Simulation summary

Task: estimate the GW (G0W0 from r2SCAN) result for Cd3BeSe4 (R3m).
Answer: calculated minimum direct band gap 1.892 eV

Q: What does hybrid DFT (HSE06) give for InSnO3 (P-31m) (biaxially strained by -2.4% in the (0001) plane)?
A: The calculated minimum direct band gap is 2.725 eV and the 50th-percentile optical transition energy is 7.964 eV.

Q: What does SG4 give for anatase-type SnO2 (I4_1/amd)?
A: The calculated minimum direct band gap is 1.912 eV.
When SnO2 (rutile, P42/mnm) is measured, the band gap is 3.8 eV (powder, UV-vis-NIR diffuse reflectance).

Task: estimate the rVV10 result for F (R-3m) (at 8 GPa) (remark: doubtful: two programs disagree under rVV10).
Answer: calculated minimum direct band gap 1.446 eV